Within r²SCAN, orthorhombic Fe3Cu2ZnAl4 in Pmmm, no. 47 is found to have a bulk modulus K of 105 GPa.
Within r²SCAN+U, Fe23O32 in Cm is found to have a heat of formation of -1.63 eV/atom.
Y4FeAs4O in I4mm was studied in r²SCAN+rVV10 (remark: the magnetic order is undecided), where its magnetic moment per atom equals 0.00 μB/atom.
Within r²SCAN, orthorhombic BaMnSc2S5 in Amm2, no. 38 is found to have a maximum atomic magnetic moment μ_max of 4.19 μB, a magnetic polarization J of 0.00 T and an energy advantage of parallel spin alignment over the best alternative arrangement of -167 meV per magnetic atom.
Within r²SCAN+U, rhombohedral BiFeO3 in R3c is found to have a bulk modulus K of 112 GPa. Measurements on BiFeO3 (R3c) find a bulk modulus of 100 GPa (powder, synchrotron XRD in a diamond anvil cell at room temperature).
Within r²SCAN, Mn2MoO6 in Pbcn is found to have a heat of formation of -2.05 eV/atom.
tetragonal Ba5SrAuScHf2Ti2O18 in I-4m2, no. 119 was studied in r²SCAN, where its bulk modulus K equals 165 GPa.
rhombohedral TcAg2Zn in R-3m, no. 166 was studied in r²SCAN, where its mass density equals 10.08 g/cm^3, its E_compound − E_competing phases equals 51 meV/atom, its atomization energy per atom equals 3.37 eV/atom and its total density of states (TDOS) at E_F equals 0.33 per eV per atom.